Calculated properties

BaCuO$_{5}$Y$_{2}$ (Pnma) was studied in r2SCAN+rVV10, where its a equals 12.124 Å, its length of lattice vector b equals 5.645 Å and its cell length c equals 7.115 Å. Experiment gives it a = 12.175, b = 5.659, c = 7.129 Å (293 K, diffraction, on the paper's own axes). Zr3Al (Pm-3m) was studied in r2SCAN, where its total magnetic moment per atom equals 0.00 μB per atom. Within rev-vdW-DF2, Al$_{2}$MgO$_{4}$ spinel (Fd$\bar{3}$m) is found to have an average volume per atom of 9.6 Å³ per atom. Measurements on it find a volume of 9.42 Å³/atom (diffraction). C15 ScAl2 (Fd-3m) (on the r2SCAN structure) was studied in RPA, where its cohesive energy equals 3.96 eV/atom. Within G₀W₀@r2SCAN, rocksalt BrRb (Fm$\bar{3}$m) (using the r2SCAN-rVV10 relaxed structure) is found to have a theoretical minimum direct energy gap of 7.40 eV. Measurements on it find a band gap of 7.2 eV (rock salt, mostly low-temperature values). B20 GaPd was studied in LAK, where its a equals 5.001 Å. As measured, it has a = 4.88 Å (FeSi type (B20)). Within HSE06, 2H-SnS2 (P-3m1) is found to have a ΔE$_{f}$ of -0.44 eV/atom. Experimentally, it has a formation enthalpy of -154 kJ/mol, or -0.532 eV/atom (298 K). GdIn$_{3}$ (Pm$\bar{3}$m) was studied in LAK, where its average volume per atom equals 26.6 Å³ per atom. monoclinic F$_{6}$K$_{3}$Y was studied in revTPSS, where its average volume per atom equals 19.3 Å³ per atom. orthorhombic B$_{3}$Ni$_{4}$ was studied in HSE06, where its ΔE$_{f}$ equals -0.24 eV/atom. Experimentally, it has a formation enthalpy of -179.1 kJ/mol (orthorhombic, 298 K). NaS$_{2}$Yb (R$\bar{3}$m) was studied in HSE06, corrected for spin-orbit coupling, where its ΔE$_{f}$ equals -1.87 eV/atom. Within rVV10, Cs$_{2}$Hg$_{6}$S$_{7}$ (P4$_{2}$nm) is found to have an a of 14.246 Å and a cell length c of 4.235 Å. Experiment gives it a = 14.063, c = 4.189 Å (tetragonal, 215 K). Within SCAN, BeTe (F$\bar{4}$3m) is found to have an average volume per atom of 22.5 Å³ per atom. Within rev-vdW-DF2, zinc-blende GaAs (F-43m) is found to have a theoretical electronic band gap of 0.18 eV. Measurements on it find a band gap of 1.42 eV (zincblende, 300 K, spectroscopic ellipsometry). α-MoSi2 (I4/mmm) was studied in PBE+D3, where its elastic stiffness c33 equals 541 GPa, its elastic stiffness c44 equals 212 GPa and its elastic stiffness c66 equals 210 GPa. As measured, it has a C33 of 514.5 GPa, a C44 of 207 GPa (C11b, single crystal, 0 K values) and a C66 of 193.6 GPa. Within PBE+D3, Mn2Al3Si3O11(OH)3 (P21/m) (remark: D3 may have made this false) is found to have an a of 8.669 Å, a length of lattice vector b of 5.768 Å, a cell length c of 9.683 Å and a β angle of 109.18 °. Cr2GaC (P63/mmc) was studied in RPBE, where its bulk modulus B$_{0}$ equals 149 GPa. Measurements on it find a bulk modulus of 188 GPa (MAX phase). Cr$_{3}$Ir (Pm$\bar{3}$n) was studied in vdW-DF3-opt2, where its ΔE$_{f}$ equals -0.06 eV/atom. Within LDA, high-temperature Ge$_{3}$Ru$_{2}$ is found to have an average volume per atom of 14.8 Å³ per atom. As measured, Ge3Ru2 (P-4c2) has a volume of 14.76 Å³/atom (diffraction). clathrate-I Au$_{3}$Ba$_{4}$Ge$_{20}$ was studied in r2SCAN+D3, where its average volume per atom equals 23.2 Å³ per atom. As measured, Au3Ba4Ge20 (Pm-3n) has a volume of 23.32 Å³/atom (diffraction). MgAgAs-type HfNiSn was studied in revPBE+D3, where its bulk modulus B$_{0}$ equals 138 GPa. Ba$_{4}$O$_{10}$Ru$_{3}$ (Cmce) was studied in SCAN, where its a equals 5.772 Å, its length of lattice vector b equals 13.254 Å and its cell length c equals 13.076 Å. Experimentally, it has a = 5.776, b = 13.271, c = 13.083 Å (single crystal, 295 K, single-crystal X-ray diffraction, on the paper's own axes). Heusler GeMnRh$_{2}$ was studied in RPBE, where its ΔE$_{f}$ equals -0.46 eV/atom. alpha-O$_{5}$V$_{2}$ was studied in PBE, where its average volume per atom equals 14.4 Å³ per atom. Experiment gives it a volume of 12.65 Å³/atom (diffraction).